* KO3Cl phase II in R3m, (11-20) surface, 17.1 Å film: LDA calculated min. direct gap 5.213 eV; vs observed: bulk KO3Cl (P21/m): band gap = 8.0 eV (reflection and photoemission yield spectra)
* Y2AlSnSi2 in C2/m, (010) surface, 8.3 Å thick film: GGA-PBE mean density of states in a window of roughly ±0.2 eV centred on E_F 0.439 states/eV per atom
* WMoS3Te in P3m1, I substituting for Te, 1 in 4: PBE+D3(BJ) unit-cell edge length a 3.225 Å, unit cell dimension c 12.54 Å, average distance from the dopant site to its 3 nearest neighbors 2.757 Å, ΔV_atom/V_atom -0.169 %
* Mo4TeSe7, two-dimensional structure: r²SCAN (remark: doubtful: the cell and its end members may not have kept one structure) mixing energy relative to isostructural MoSe2 and MoTe2 sheets 5.314 meV atom⁻¹
* rock-salt NaBr in Fm-3m: PET-MAD-S 1.6 (machine-learned potential) aggregate compressional wave velocity V_P 3.538 km/s, transverse elastic wave velocity in the polycrystal 2.051 km/s, Debye temperature Θ_D from the average sound velocity 227.7 K; vs observed: longitudinal speed of sound = 3.284 km/s (298 K), transverse speed of sound = 1.885 km/s (298 K), Debye temperature = 225 K (rocksalt, calorimetric, low-temperature limit)
* hcp metallic lead in P63/mmc, (0001) surface, 17.9 Å thick film: GGA-PBEsol work function φ 3.84 eV; vs observed: Pb (A1 (fcc), Fm-3m): work function = 4.02 eV (thermionic emission)
* Bi3SbTe6 in Cm, sheet, 2 layers: PET-MAD-S 1.6+D3(BJ) (machine-learned potential) energy of cleavage 0.34 J/m2
* W2Re in Fmmm, (001) surface, 6.6 Å thick film: PET-OMat-S (machine-learned potential) surface energy γ 3.21 J/m2
* LaYRu6B4 in P6/mmm: RPBE (remark: doubtful: it includes the strain energy of another functional's geometry) E_f -0.40 eV atom⁻¹
* Ti2AuCu in P4mm: PET-OMAD-S (machine-learned potential) bulk modulus B_0 141 GPa
* Hg2P3Cl in C2/c, (001) surface, 15.0 Å film: PBE+D3 (remark: doubtful: it includes the strain energy of another functional's geometry) surface energy γ 0.89 J/m2
* Sb4Se3SI4 in Pm: GGA-PBEsol average distance from S to its 3 nearest neighbors 2.629 Å, average distance from Se to its 3 nearest neighbors 2.745 Å
* PdSe2 in Pa-3, Cu substituting for Pd, 1 in 8: SevenNet-l3i5 (machine-learned potential) ΔE_sub 0.40 eV
* MnNiP in Pnma: LDA mean density of states in a window of roughly ±0.4 eV centred on E_F 0.627 states/eV per atom, spin polarisation near the Fermi level -46.71 %, maximum site-projected spin moment 2.127 μ_B
* FePt in R-3m, (11-20) surface, 5.4 Å film: GGA-PBEsol mean density of states in a window of roughly ±0.2 eV centred on E_F 0.963 states/eV per atom, spin polarisation near the Fermi level -61.73 %, maximum site-projected spin moment 3.033 μ_B
* AuTlI4 in P21/c, two-dimensional structure, 1-layer: LDA calculated min. direct gap 0.740 eV
* rock-salt aluminum nitride, gallium substituting for aluminum, 1 in every 27 substituted: MACE-MPA-0 (machine-learned potential) ΔE_sub 2.97 eV
* LiAsSe2 in C2/m, (110) surface, 5.4 Å thick film: GGA-PBEsol electron affinity (EA) 4.76 eV
* Ta in Im-3m, (110) surface, 13.9 Å film: EAM (force field) surface energy γ 1.97 J/m2; vs observed: Ta (bcc, Im-3m): mean surface energy = 2.8 J/m²
* PdCdHgAl in Pm: r²SCAN mean density of states in a window of roughly ±0.4 eV centred on E_F 0.309 states/eV per atom
* rhombohedral silver antimony telluride, (11-20) surface, 8.6 Å thick film: GGA-PBE (remark: doubtful: it includes the strain energy of another functional's geometry) surface energy γ 0.28 J/m2
* Ag2Cd in Immm, (001) surface, 4.5 Å thick film: GGA-PBEsol (remark: doubtful: it includes the strain energy of another functional's geometry) surface energy γ 1.12 J/m2
* YSc2N3 in C2/m, neutral scandium-site vacancy (site 1 of 3), 24-atom cell, chemical potentials of the pure elements: WC (remark: doubtful: it includes the strain energy of another functional's geometry) E_f 10.49 eV
* PbSi4C5 in I-4, neutral silicon-site vacancy, 30-atom supercell: GGA-PBEsol net magnetic moment of the simulation cell (spin only) 2 μ_B, maximum site-projected spin moment 0.324 μ_B